Calculated properties

r2SCAN meta-GGA gives Tl2AcSr (space group Amm2) an energy relative to competing phases of 14 meV atom⁻¹.
r2SCAN meta-GGA predicts that AgP8I (space group Pc) has a density ρ of 3.00 g cm⁻³, an energy relative to competing phases of 37 meV atom⁻¹ and an atomisation energy per atom of 3.15 eV per atom.
r2SCAN meta-GGA gives Rh6LuSiAs3 (space group P-6m2) a solar absorptance αs (flat surface) of 48 %, a −ε1/ε2 at 633 nm of 0.00, a reflectance at 633 nm of 51 % and a visible light transmittance of a film 10 nm thick of 21 %.
HSE06 hybrid DFT gives CeAgLiCl6 (space group P312) a calculated lowest direct bandgap of 2.06 eV.
r2SCAN meta-GGA predicts that Be2C (space group Fm-3m) has an average volume per atom of 6.8 A^3/atom. In the lab, it shows a volume of 6.77 Å³/atom (diffraction).
HSE06 hybrid DFT gives TiSrBaGeO6 (space group Pmmm) a calculated lowest direct bandgap of 4.07 eV.
r2SCAN meta-GGA gives ZrGeO3 (space group R-3) a conduction-band effective mass of 1.44 m₀.
vdW-DF3-opt2 predicts that Y2CF2 (space group R-3m) has a density ρ of 4.78 g cm⁻³ and an energy relative to competing phases of 69 meV atom⁻¹.
r2SCAN+rVV10 predicts that CsSiPTe (space group P21/c) has a formation energy of -0.55 eV per atom.
DD-RSH-CAM with spin-orbit coupling predicts that BaSn2S3 (space group Cm) has a calculated bandgap difference (lowest direct − fundamental, DD-RSH-CAM) of 0.00 eV.
DFT (PBEsol) predicts that ThPbTe (space group I4/mmm) has an average volume per atom of 29.6 A^3/atom.
r2SCAN meta-GGA gives cubic Laves phase Ni2Ca a ⟨σ_abs⟩/V over the 700–1350 nm band for a small sphere in H₂O of 5.0 μm² per μm³ and a ⟨σ_abs⟩/V over the 400–700 nm band for a small sphere in H₂O of 22.4 μm² per μm³.
time-dependent LDA gives Al2Re3MoB4 (space group Amm2) a main peak position of the TDDFT energy-loss function of 24.9 eV.
r2SCAN meta-GGA gives ordered Na0.25Li0.75H (space group P4/mmm) a magnetic moment of 0.00 Bohr magnetons per atom.
r2SCAN meta-GGA gives KAu2Sn2 (space group P4/nmm) a formation energy of -0.30 eV per atom.
r2SCAN meta-GGA gives CaLa4Ti4O15 (space group P-3c1) a formation energy of -3.60 eV per atom.